Calculated properties

crystal; space group; functional; atomic volume [Å³/atom]; measured
H2OF3; C2; r2SCAN+rVV10; 10.3; -
yellow thallous iodide; -; rev-vdW-DF2; 39.0; volume = 38.86 Å³/atom (diffraction)
ordered LiMg0.5Zn0.5Ga; I41/amd; r2SCAN; 15.6; -
Ca(SCN)2 (calcium thiocyanate); C2/c; r2SCAN; 17.3; volume = 17.37 Å³/atom (diffraction)
cubic Ti3Sb; -; LDA; 16.6; volume = 17.76 Å³/atom (diffraction)
Tc5Si3; I4/mcm; r2SCAN; 13.3; -
RbTeO2F; Cm; r2SCAN; 19.7; -
CaOs2Al2B; P4/mmm; r2SCAN+rVV10; 16.2; -
PdSeO3; C2/m; r2SCAN+rVV10; 14.5; PdSeO3 (P21/m): volume = 15.14 Å³/atom (193 K, diffraction)
half-Heusler LiGaSn; F-43m; r2SCAN; 21.7; -
LaAu3Al2; P6/mmm; r2SCAN; 20.1; -
BaNbO2N; Pma2; HSE06; 13.8; -
monoclinic silicon monoarsenide; C2/m; r2SCAN+rVV10; 22.9; -
Pb2GeS4; P21; r2SCAN+rVV10; 25.2; Pb2GeS4 (P21/c): volume = 25.22 Å³/atom (diffraction)
KAsH2; C2; r2SCAN+rVV10; 20.4; -
TiZn7; Fm-3m; r2SCAN; 14.7; -
ScTaN2; I41/amd; r2SCAN; 10.8; -
RaPoO3; Imma; r2SCAN+rVV10; 17.3; -
SmCuO2; R-3m; r2SCAN; 16.5; volume = 16.51 Å³/atom (diffraction)
GeSe; R-3m; r2SCAN+rVV10; 23.7; GeSe (Pnma): volume = 22.57 Å³/atom (diffraction)
ordered RbBr0.5Cl2.5; R-3m; r2SCAN+rVV10; 28.5; -
Hg7Te6I2; Imm2; r2SCAN; 36.9; -
(H3O)PbI3; R3; r2SCAN; 29.3; -
BaYCuS3; Cmcm; r2SCAN; 23.1; -
K3BN2; R-3m; r2SCAN+rVV10; 18.2; -
Li2GaBi; Fm-3m; r2SCAN+rVV10; 19.7; -
ScCl; R-3m; r2SCAN+rVV10; 22.9; -
Zr3NbCuAl; C2; PBE; 19.1; -
In3AsTe2Br2; P3m1; r2SCAN; 35.7; -
Na6Te5; R-3m; r2SCAN; 32.9; -
Ca2AsBr; R-3m; HSE06+D3; 26.8; -
LiAgCrO4; R3; r2SCAN+rVV10; 14.1; -